SmMgIn (P-62m): theory against experiment

Volume
- calculated, r2SCAN meta-GGA: 26.37 Å³/atom
- measured: 26.23 Å³/atom (diffraction)